Computed values

CdHg5Te6 (P1), Bi substituting for Hg (site 2 of 5), 1 in 10
functional: GGA-PBEsol
substitution energy: 0.43 eV

orthorhombic aluminum fluoride (Cmcm), substitutional Sn impurity at the Al site (Sn_Al) (site 1 of 2), 1 of 6 replaced
functional: SevenNet-l3i5 (machine-learned potential)
substitution energy: 6.00 eV

Heusler MnCo2Ge(1 1 0) slab, 4.0-Å-thick slab
functional: GGA-PBE
magnetization M: 1.14 Bohr magnetons per atom

monoclinic La2AlGaO6 (C2/m)
functional: GGA-PBEsol
transverse elastic wave velocity in the polycrystal: 3.490 km/s
Debye temperature from elastic constants: 518.4 K

cubic ordered Cs0.75K0.25Br (Im-3m)
functional: GGA-PBE
mean clamped-ion dielectric constant: 2.898
static refractive index n(0) averaged over directions: 1.702
linear birefringence (e-ray index minus o-ray index): 0.000

rhombohedral InGaO3 (R32), substitutional Mo impurity at the In site (Mo_In), 1 of 8 replaced
functional: GGA-PBE
substitution energy: 0.67 eV

1T-tin diselenide
functional: PET-MAD-S 1.6+D3(BJ) (machine-learned potential)
volume per atom: 26.1 Å³ per atom
experiment: volume 25.73 Å³/atom (diffraction)

rhombohedral Fe2CoPt3Ni2 (R3m)
functional: EAM (force field)
bulk modulus K: 176 GPa

monoclinic NbTi3O8 (P2/m), neutral vacant O site (Va_O) (site 3 of 4), 24-site supercell, all Δμ = 0 relative to the elemental phases
functional: SevenNet-0 (machine-learned potential)
formation enthalpy: 4.92 eV

trigonal W2Nb2SeS3Te4 (P3m1)
functional: r2SCAN+rVV10+SOC
calculated band gap: 0.00 eV

monoclinic PdNb2O3S3 (Cm), neutral native O interstitial (O_i), 27-atom simulation cell
functional: r2SCAN+D3(BJ)
maximum host-atom displacement: 0.560 Å

hexagonal zirconium nitride(10-10) slab (P63/mmc), 5.5-Å-thick slab
functional: GGA-PBE
N(E) within ~0.2 eV of E_F: 0.308 states/eV per atom